Computed values

[PET-OMat-S (machine-learned potential)] CrNiTe₂ in No. 160: E_form = 0.06 eV per atom
[LDA] NiPt in Pm-3m: E_form = -0.01 eV per atom [expt.: NiPt (P4/mmm): formation enthalpy -19 kJ/mol (298 K, calorimetry)]
[LDA] TaNbSSe₃ in No. 156 (remark: doubtful: it includes the strain energy of another functional's geometry): E_form = -0.98 eV per atom
[revPBE] NaLiBi2O6 in R3 (remark: doubtful: it includes the strain energy of another functional's geometry): E_form = -1.06 eV per atom
[PBEsol] MnVO₂S₂ in No. 6: E_form = -1.29 eV per atom
[PBEsol] SnGeSSe in No. 156: E_form = -0.29 eV per atom
[PET-OMat-S (machine-learned potential)] MoCrSb₄ in No. 10: E_form = 0.16 eV per atom
[LDA] CdHgPF in No. 187: E_form = -0.72 eV per atom
[PBEsol] Au5CoSn6 in P-3m1: E_form = -0.19 eV per atom
[PET-OMat-S+D3(BJ) (machine-learned potential)] In8Se5S3 in Cm: E_form = -0.53 eV per atom
[PBE] Cu₃CoNi₂P₃ in No. 38: E_form = -0.25 eV per atom
[LDA] trisodium phosphate (Na₃PO₄) in No. 121: E_form = -2.43 eV per atom [expt.: Na3PO4 (P-421c): formation enthalpy -1917.4 kJ/mol, or -2.4841 eV/atom (298 K)]
[r2SCAN] AuGaS₂ in No. 164: E_form = -0.15 eV per atom
[MACE-MPA-0 (machine-learned potential)] Ru₂CoPdSi₈ in No. 99: E_form = -0.33 eV per atom
[LDA] In₂Ga₃AuSb₆ in No. 156: E_form = -0.04 eV per atom
[r2SCAN] Hf2TiSnO8 in P2 (remark: doubtful: it includes the strain energy of another functional's geometry): E_form = -3.25 eV per atom
[PBE] Zr₂N in No. 136: E_form = -1.27 eV per atom
[LDA] LiCo6P4 in P-6m2: E_form = -0.81 eV per atom
[PET-OMat-S (machine-learned potential)] WPtSe₄ in No. 10 (remark: doubtful: it includes the strain energy of another functional's geometry): E_form = -0.19 eV per atom
[SevenNet-l3i5 (machine-learned potential)] Hg₂Ga in No. 189: E_form = 0.07 eV per atom
[rSCAN] Pb5Zr3Ti2O15 in R3m (remark: doubtful: it includes the strain energy of another functional's geometry): E_form = -2.70 eV per atom
[r2SCAN+rVV10] FeNiSi₄ in No. 166: E_form = -0.30 eV per atom
[PBE+U] LiV₂Bi₃O₈ in No. 8: E_form = -1.85 eV per atom
[r2SCAN] Ti₄O₇Te in No. 25 (remark: doubtful: it includes the strain energy of another functional's geometry): E_form = -2.94 eV per atom